Crystal, Symmetry, System, experiment, Method, Remark, Result
NaYF4, R-3m, -, -, PET-MAD-S 1.6 (machine-learned potential), -, bulk modulus 58 GPa
AlB2-type vanadium diboride, -, -, -, PBE, -, "density of states within about 0.2 eV of the Fermi level 0.418 states/eV per atom; mean Fermi velocity 4.781 10⁵ m/s; Drude plasma energy (mean over directions) 5.971 eV; Drude plasma energy (in the basal plane) 5.674 eV; Drude plasma energy (along c) 6.523 eV; resistivity times mean free path, ρλ (mean over directions) 7.209 10⁻¹⁶ Ω m²"
TaWNi6, "P-6m2, No. 187", -1.6% isotropic strain within the (0001) plane, -, PET-OMat-S (machine-learned potential), -, "energy relative to the unstrained cell 9.647 meV/atom; mean in-plane stress, positive in tension -8.206 GPa"
ordered Na0.25K0.75H, "Pmmm, No. 47", -, -, PET-OMat-S (machine-learned potential), -, shear modulus (Hill average) 11.48 GPa; Young's modulus (Hill average) 27.60 GPa; Poisson's ratio (Hill average) 0.202; longitudinal speed of sound in a polycrystal 4.631 km/s; transverse speed of sound in a polycrystal 2.829 km/s; elastic Debye temperature 337.7 K
BaSrHf2O6, Pmm2, +2.4% uniaxial strain along [001], -, PBE, -, calculated smallest direct gap 3.660 eV
SnSi3Ge4, P-43m, +2% biaxial strain in the (001) plane, -, LDA, without LO-TO splitting, top optical phonon 378 cm-1
WSbBr, "P-6m2, No. 187", -, -, SevenNet-0 (machine-learned potential), doubtful: it includes the strain energy of another functional's geometry, energy of formation 0.16 eV/atom
nickel, "P6_3/mmc, No. 194", spin-restricted, -, PBEsol, -, density of states at the Fermi level 3.789 states/eV per atom; mean Fermi velocity 1.255 10⁵ m/s; energy relative to the ferromagnetic start 61.98 meV per Ni atom
LiBeN, "P2_1/c, No. 14", -, -, PET-MAD-S 1.6 (machine-learned potential), -, energy of formation -1.02 eV/atom
CeAgSb2, "P4/nmm, No. 129", -, "band gap = 0 eV (a metal, no gap)", LDA, -, calculated band gap 0.00 eV
ordered BaSe0.5S0.5, "P4/mmm, No. 123", -, -, PBEsol, -, calculated band gap 1.85 eV
MoVO3F2, "Cmcm, No. 63", -, -, r2SCAN, -, net moment 0.43 μB/atom
NaCuSnN2, "P-4m2, No. 115", -, -, PET-MAD-S 1.6 (machine-learned potential), -, bulk modulus 70 GPa
Hf2Zr2C3N, "R-3m, No. 166", -, -, LAK, -, density of states within about 0.2 eV of the Fermi level 0.135 states/eV per atom
S2MoO9, P-3m1, -, -, MACE-MPA-0 (machine-learned potential), -, elastic constant C44 135.3 GPa; Poisson's ratio (Hill average) 0.185; longitudinal speed of sound in a polycrystal 9.013 km/s; transverse speed of sound in a polycrystal 5.601 km/s; elastic Debye temperature 823.4 K
Y2GaAlO6, "P-6m2, No. 187", -, -, SevenNet-l3i5 (machine-learned potential), -, bulk modulus 166 GPa
ZrTiSiGe, "Pm, No. 6", +0.8% uniaxial strain parallel to [010], -, SevenNet-l3i5 (machine-learned potential), -, "energy relative to the unstrained cell 0.382 meV/atom; uniaxial stress, positive in tension 0.885 GPa"
palladium(II) selenide, "P6_3mc, No. 186", -, -, PET-OMAD-S (machine-learned potential), -, energy of formation -0.08 eV/atom
BiRuLa2O6, R3, at 7.5 GPa, -, HSE06, -, largest spin moment on one atom 0.810 μB
ordered WS1.5Se0.5, "P3m1, No. 156", -, -, MACE-MPA-0 (machine-learned potential), doubtful: it includes the strain energy of another functional's geometry, energy of formation -0.72 eV/atom
K3MoI6, "Fm-3m, No. 225", -, -, MACE-MPA-0 (machine-learned potential), -, volume 46.2 Å³/atom
Zn2VAs2O9, "I4cm, No. 108", -, -, r2SCAN, -, net moment 0.00 μB/atom
Mg2Co3O5, "I-4m2, No. 119", -, -, rigid-ion Morse (force field), -, lowest optical phonon at the zone centre (negative if imaginary) 98.45 cm⁻¹
ZrSSe, P-6m2, on the lattice of MoSSe, -, rev-vdW-DF2, -, density of states within about 0.2 eV of the Fermi level 0.594 states/eV per atom